Calculated properties

| compound | space group | system | theory | remark | result | experiment |
|---|---|---|---|---|---|---|
| MoS$_2$Te$_2$W | P$\bar{6}$m2, No. 187 | niobium-for-molybdenum substitution, 1 in 4 | r2SCAN | doubtful: it includes the strain energy of another functional's geometry | substitution energy -0.3 eV | - |
| Ga$_{12}$Mn | Im$\bar{3}$, No. 204 | (0 0 1) surface plane, 7.5 Å film | MACE-MPA-0 (machine-learned potential) | - | surface energy 0.5 J/m² | - |
| CuMn4GaSe8 | I-4m2 | neutral Se vacancy (next to 1 Ga and 3 Mn), 28-atom cell, from the pure elements | PET-OMat-S (machine-learned potential) | - | defect formation energy 1.6 eV | - |
| CGaTi$_2$ | R$\bar{3}$m, No. 166 | (11$\bar{2}$0) surface plane, 4.6 Å film | r2SCAN | - | calculated band gap 0.0 eV | - |
| AlBa$_2$OSr | P4/mmm, No. 123 | - | PBEsol+D3 | - | energy of formation -1.2 eV per atom | - |
| GaAlBAs3 | Cm | Si substituting for As (site 1 of 3), 1 in 18 | r2SCAN | - | lattice constant a 12.65 Å; lattice constant b 3.738 Å; lattice constant c 5.474 Å; mean distance from the doped site to its nearest neighbour 2.015 Å; change in volume per atom -0.300 % | - |
| Hg$_3$MgS$_6$Zn$_2$ | Cm, No. 8 | arsenic-for-sulfur substitution (next to 2 Hg and 2 Zn), 1 in 18 | r2SCAN+D3(BJ) | doubtful: it includes the strain energy of another functional's geometry | substitution energy 2.1 eV | - |
| EuPd$_5$ | Cmmm, No. 65 | - | PBEsol | - | net moment 1.1 μB per atom | - |
| HfO$_8$SiTi$_2$ | Cmm2, No. 35 | neutral titanium antisite on the hafnium site, 48-atom cell | HISS | - | calculated widest gap near the Fermi level 4.090 eV; calculated gap between filled and empty levels 4.090 eV | - |
| HgMg$_2$Se$_3$ | Cc, No. 9 | - | r2SCAN | - | mean electron mass 0.18 electron masses | - |
| NaTePO5 | P-1 | - | HSE06 | - | calculated widest gap near the Fermi level 5.223 eV; calculated gap between filled and empty levels 5.223 eV | band gap = 3.83 eV (powder, 298 K, UV-vis-NIR diffuse reflectance) |
| Fr2TaOCl5 | I4mm | (100) surface, 10.6 Å film | SOGGA | - | ionization potential 6.5 eV | - |